Crystal	Space group	Case	Functional	Remark	Result	expt.
Ta2Co	I4/mcm	-	DFT (r2SCAN)	-	lattice parameter a 6.079 angstrom; length of lattice vector c 4.966 angstrom; volumetric mass density 15.23 g cm⁻³; mean nearest-neighbour distance 2.559 angstrom; mean nearest-neighbour (NN) distance of tantalum for a coordination number of 15 2.970 angstrom	a = 6.116, c = 4.969 Å (diffraction)
Zn2Cd4SeTe5	P3m1	-	Stillinger-Weber (force field)	-	volume 31 A^3/atom	-
InBNP	R3m	-	hybrid DFT (HSE06)	-	calculated energy gap 0.9 eV	-
Sc3AlN4	R-3m	+2% biaxial strain in the (0001) plane	r2SCANh	-	calculated smallest valence-to-conduction band gap at the same k-point 2.606 eV	-
Cs2NaInBr3Cl3	Fmm2	-	DFT (PBEsol)	doubtful: the cell and its end members may not have kept one structure	energy relative to the composition-weighted average of Cs2NaInCl6 and Cs2NaInBr6 in their Fm-3m forms 4.172 meV per atom	-
YZnPO	R-3m	[1-100]–[11-20] shear strain: +6.75%	DFT (r2SCAN)	-	frequency of the lowest Γ-point optical mode (negative values denote imaginary frequencies) 85.61 cm-1	-
WNi2	P6/mmm	-	EAM (force field)	-	elastic stiffness constant C44 41.37 GPa; VRH Poisson's ratio 0.334; longitudinal wave velocity of the polycrystalline aggregate 4.507 km s⁻¹; transverse acoustic velocity vT in polycrystalline form 2.251 km s⁻¹; Debye temperature ΘD from the average sound velocity 319.9 K	-
MoPd4	R-3m	-	WC	-	average DOS within approximately ±0.2 eV of the Fermi level 1.289 states/eV per atom	-
LaRh2Cu4	I4/mmm	-	DFT (PBEsol)	-	elastic stiffness constant C33 246.8 GPa; elastic stiffness constant C44 44.65 GPa; VRH Poisson's ratio 0.353; longitudinal wave velocity of the polycrystalline aggregate 4.784 km s⁻¹; transverse acoustic velocity vT in polycrystalline form 2.281 km s⁻¹; Debye temperature ΘD from the average sound velocity 311.0 K	-
wurtzite gallium phosphide	P63mc	-	PET-OMAD-S (machine-learned potential)	without LO-TO splitting	maximum zone-center phonon frequency (no LO-TO splitting) 355 cm-1	GaP (zinc blende, F-43m): highest zone-centre phonon 367.3 cm⁻¹ (300 K, Raman scattering)
HgBe2S2Se	R3m	-	PET-OMAD-S (machine-learned potential)	-	G_VRH 32.02 GPa; VRH Young's modulus 83.18 GPa; elastic stiffness constant C11 95.13 GPa; elastic stiffness constant C12 42.58 GPa; elastic stiffness constant C13 47.95 GPa; elastic stiffness constant C33 180.6 GPa	-
BaAgGa	P4/nmm	-	DFT (PBEsol)	-	room-temperature resistivity 63 μΩ·cm	-
Sc3TaO	Pm-3m	-	DFT (r2SCAN)	-	electron-phonon interaction constant lambda 1.120; electron MFP at 300 K 1.526 nm	-
Ca2BiBr	R-3m	ε_[0001] = +2%, uniaxial	PET-OMat-S (machine-learned potential)	without LO-TO splitting	maximum zone-center phonon frequency (no LO-TO splitting) 175 cm-1	-
Ag2BC2	I4/mmm	-	optB88-vdW	-	average DOS within approximately ±0.2 eV of the Fermi level 0.383 states/eV per atom	-
ScZrRhCu	F-43m	under an applied pressure of 3 GPa	DFT (PBEsol)	-	average DOS within approximately ±0.2 eV of the Fermi level 0.733 states/eV per atom; mean Fermi speed 3.990 10⁵ m/s	-
SrGeP2	I-42d	-	evGW0@r2SCAN	-	calculated smallest valence-to-conduction band gap at the same k-point 2.092 eV	-
CaSc2ZrO6	R3	-	DFT (PBEsol)	without LO-TO splitting	maximum zone-center phonon frequency (no LO-TO splitting) 651 cm-1	-
Ag2ZnSiSSe3	Cm	-0.8% (100) biaxial strain	hybrid DFT (HSE06)	without LO-TO splitting	maximum zone-center phonon frequency (no LO-TO splitting) 481 cm-1	-
Zr2NbRuN4	Pmm2	-	PET-OMat-S (machine-learned potential)	-	E_f -1.0 eV atom⁻¹	-
Ca2C3	Pnnm	-	PET-OMat-S (machine-learned potential)	-	maximum phonon frequency at Γ (simulation cell) 1675 cm-1	-
tantalum monoxide	P4/nmm	ε_[001] = -1.2%, uniaxial	AM05	-	volume 11 A^3/atom	unstrained TaO (Fm-3m): volume 10.50 Å³/atom (diffraction)
cristobalite-type PNO	I212121	ε_[100] = -0.8%, uniaxial	PBEsol+D3(BJ)	-	strain energy 0.239 meV per atom; uniaxial stress (tension positive) -0.704 GPa	-
tantalum diboride	R-3m	-	hybrid DFT (HSE06)	-	average DOS within approximately ±0.2 eV of the Fermi level 0.295 states/eV per atom; mean Fermi speed 7.604 10⁵ m/s	-
Ag2HgPbSTe3	Cm	-	DFT (LDA)	-	bulk modulus K 50 GPa	-
Ni8Sn	I4/mmm	-	DFT (r2SCAN)	-	volume 11 A^3/atom	-
WMoGe2Si2	Amm2	-	DFT (PBEsol)	-	volume 14 A^3/atom	-
Al2PBi	I-42d	ε_[001] = +3%, uniaxial	DFT (PBEsol)	-	strain energy 4.130 meV per atom; uniaxial stress (tension positive) 1.808 GPa	-
cubic aluminum arsenide	-	[001]–[110] shear strain: +3.6%	DFT (r2SCAN)	-	strain energy 5.418 meV per atom; tangential stress 2.110 GPa	-
CaLuZn	I4mm	on the lattice of CaLaZn	r2SCAN+SOC	-	average DOS within approximately ±0.2 eV of the Fermi level 0.769 states/eV per atom; mean Fermi speed 3.884 10⁵ m/s	-
Ba2ZrTiSe6	Fm-3m	-	BLYP	-	bulk modulus K 53 GPa	-
zinc-blende manganese(II) oxide	-	-	PBEsol+DMFT	-	largest long-lived d-shell local moment in the paramagnetic state 4.823 μ_B; largest instantaneous d-shell moment m_inst 4.841 μ_B	-